| crystal | symmetry | system | method | remark | result | measured |
|---|---|---|---|---|---|---|
| NaInO2 | R-3m | ε_[0001] = -0.5%, uniaxial | PBE0@PBE | - | theoretical min. direct gap 4.298 eV | unstrained NaInO2 (R-3m): band gap = 3.9 eV (powder) |
| antifluorite Li2Te | Fm-3m | - | HSE06@PBE | - | theoretical min. direct gap 4.024 eV | - |
| CaMg2Bi2 | P-3m1 | - | DFT (PBEsol) | - | unit-cell parameter a 4.732 Å; c-axis lattice parameter 7.593 Å; theoretical density 5.713 g/cc; mean nearest-neighbour (NN) spacing 2.986 Å | a = 4.73, c = 7.68 Å (diffraction), density = 5.8 g/cm³ (Al2CaSi2 type, direct density measurement) |
| Zr2TaHfN4 | P-6m2 | - | r2SCAN meta-GGA | without LO-TO splitting | highest-frequency Γ mode without LO–TO splitting 654 1/cm | - |
| TaAl | P4/mmm | - | DFT-LDA | - | electronic density of states near the Fermi level (within about 0.2 eV) 0.377 states/eV per atom; avg. Fermi velocity v_F 6.052 10⁵ m/s; direction-averaged Drude plasma frequency 5.390 eV; intraband plasma frequency ω_p (E ∥ ab) 4.732 eV; Drude plasma frequency for light polarized along c 6.510 eV; direction-averaged ρλ 12.85 10⁻¹⁶ Ω m² | - |
| KInSe2 | I4/mcm | - | DFT-LDA | - | CBM effective mass 0.21 m0 | - |
| RbYS2 | R-3m | - | HSE06@PBE | - | theoretical band-gap energy 3.31 eV | RbYS2 (R-3m): band gap = 4.04 eV (doped, band edge in photoluminescence excitation) |
| marcasite FeS2 | Pnnm | - | PBE0 | - | theoretical min. direct gap 3.422 eV | - |
| AlB2-type TaB2 | P6/mmm | - | r2SCAN meta-GGA | - | electronic density of states near the Fermi level (within about 0.2 eV) 0.318 states/eV per atom; avg. Fermi velocity v_F 9.124 10⁵ m/s; G_H 208.5 GPa; Young's modulus (Voigt–Reuss–Hill average) 512.8 GPa; elastic modulus C11 622.8 GPa; elastic modulus C12 149.7 GPa | shear modulus = 228 GPa (powder), Young's modulus = 551 GPa |
| TiWN | P4/nmm | - | LAK | - | electronic density of states near the Fermi level (within about 0.2 eV) 0.809 states/eV per atom | - |
| LiF | Fm-3m | ε_[001] = +0.5%, uniaxial | DFT (PBEsol) | without LO-TO splitting | highest-frequency Γ mode without LO–TO splitting 307 1/cm | unstrained LiF (Fm-3m): highest zone-centre phonon = 305.2 cm⁻¹ |
| ordered Mg0.5Zn0.5O | P-4m2 | (100) plane strained biaxially by -0.8% | DFT (PBE) | - | CBM effective mass 0.26 m0 | - |
| cubic Na2S | - | at 3 GPa | HSE06 hybrid DFT | - | theoretical min. direct gap 3.866 eV | - |
| AlB2-type YB2 | P6/mmm | - | r2SCAN meta-GGA | - | electronic density of states near the Fermi level (within about 0.2 eV) 0.286 states/eV per atom; avg. Fermi velocity v_F 6.518 10⁵ m/s; direction-averaged Drude plasma frequency 5.202 eV; intraband plasma frequency ω_p (E ∥ ab) 5.386 eV; Drude plasma frequency for light polarized along c 4.811 eV; direction-averaged ρλ 12.27 10⁻¹⁶ Ω m² | - |
| CdCS3 | R-3c | - | SevenNet-0+D3(BJ) (machine-learned potential) | without LO-TO splitting | highest-frequency Γ mode without LO–TO splitting 825 1/cm | - |
| SiO2 | Cc | - | DFT (PBEsol) | - | θ_D from the mean sound velocity 408.5 K | SiO2 (α-quartz, P3121): Debye temperature = 558 K (low-temperature limit) |